{"compound": "CaZn2P2", "space_group": "P-3m1", "method": "revPBE", "lattice constant a [Å]": 4.075, "lattice constant c [Å]": 6.904, "lab value": "a = 4.038, c = 6.836 Å (trigonal P-3m1 Zintl phase, powder X-ray diffraction refinement)"}
{"compound": "diindium tritelluride (In2Te3)", "space_group": "Imm2", "method": "BLYP", "lattice constant a [Å]": 4.601, "lattice constant b [Å]": 13.903, "lattice constant c [Å]": 6.707}
{"compound": "CrB-type yttrium monosilicide", "method": "B3LYP", "lattice constant a [Å]": 4.322, "lattice constant b [Å]": 10.631, "lattice constant c [Å]": 3.852, "lab value": "a = 4.25, c = 3.83 Å (on the paper's own axes)"}
{"compound": "tetraindium tritelluride (In4Te3)", "space_group": "Pnnm", "method": "DFT (r2SCAN)", "lattice constant a [Å]": 12.968, "lattice constant b [Å]": 16.069, "lattice constant c [Å]": 4.460, "lab value": "a = 12.749 Å (single crystal, single-crystal X-ray diffraction, on the paper's own axes)"}